Computed values

1. monoclinic GdNbO4: PBEsol (remark: without LO-TO splitting) top optical phonon 791 cm⁻¹
2. KNiCrF6 [Imma, No. 74]: r2SCAN theoretical band gap 2.39 eV
3. LiVO2 [P-1, No. 2]: r2SCAN+U energy of formation -2.45 eV per atom
4. Sr2Ni3Sb2O12 [C2/m, No. 12]: r2SCAN energy of formation -1.76 eV per atom
5. Sc2PtIn8 [P4/mmm, No. 123]: r2SCAN shear modulus 23.7 GPa, Young's modulus 64 GPa
6. GdNiSb [F-43m]: r2SCAN shear modulus 57 GPa, Young's modulus 143 GPa
7. KAlTe2 [I-42d, No. 122]: HSE06 theoretical band gap 2.94 eV
8. Ba2Nb3O9 [Cmmm]: r2SCAN energy of formation -3.10 eV per atom
9. Mn2TaAs2F3 [Cm]: r2SCAN+rVV10 volume 16.2 Å³ per atom
10. MgGeAsP [I212121]: HSE06 theoretical band gap 1.96 eV
11. (C6H4O2)(Cl2) [P-1, No. 2]: r2SCAN+D4 energy of formation -0.17 eV per atom
12. CuTeSeBr [P21/c, No. 14]: an optimally tuned hybrid with spin-orbit coupling theoretical band gap 1.98 eV
13. Sc2RhAuSb2 [I-42d, No. 122]: PBE volume 22.0 Å³ per atom
14. ilmenite-type MnGeO3 [R-3]: r2SCAN+U largest atomic moment 4.16 μB, magnetisation 0.00 T, lead of parallel spins over the best other order -41 meV per magnetic atom [experiment: ordered moment = 4.6 μB (for Mn, 4.2 K, time-of-flight neutron powder diffraction)]
15. Na2(HSO4)2·H2O [P1, No. 1]: HSE06 theoretical least direct gap 7.39 eV
16. TlGa4AsP4 [P1, No. 1]: HSE06 theoretical least direct gap 1.81 eV
17. Mg2ScRuO6 [P-1], pH: 7: a Pourbaix diagram (r2SCAN, with tabulated energies of ions and oxides) driving force to decompose in water at pH 7 and 1.23 V 0.16 eV per atom, share of its atoms other than O and H that dissolve or leave as gas at pH 7 and 1.23 V 50 %, volume of the solids with oxygen that it turns into at pH 7 and 1.23 V, over its own 0.6
18. ScNiGe [I4/mmm]: PBE density 4.94 g/cm³, energy above competing phases 349 meV/atom, cohesive energy 4.67 eV/atom, states at Fermi level 0.87 per eV per atom
19. Cs2TiO3 [Cmcm, No. 63]: PBE energy of formation -2.40 eV per atom
20. NaRh2H7 [Cmmm, No. 65]: r2SCAN volume 8.1 Å³ per atom
21. SrGa2GeSe6 [P1, No. 1]: HSEsol theoretical least direct gap 2.83 eV, density 4.91 g/cm³, energy above competing phases 48 meV/atom
22. CsInBiSb [C2/m], temperature: 300, doping: 20: r2SCAN complexity factor with 10²⁰ electrons per cm³ at 300 K 5.2, ratio of the best axis's peak power factor with electrons at 300 K to the worst axis's at that doping 72.9, complexity factor with 10²⁰ holes per cm³ at 300 K 1.3, ratio of the best axis's peak power factor with holes at 300 K to the worst axis's at that doping 4.2, two-signed Seebeck coefficient at 300 K 83 μV/K
23. CsTlPb [I-42m, No. 121]: r2SCAN net moment 0.00 μB per atom
24. ScPt [Pnma, No. 62]: r2SCAN energy of formation -1.31 eV per atom [experiment: ScPt (Pm-3m): formation enthalpy = -209.6 kJ/mol]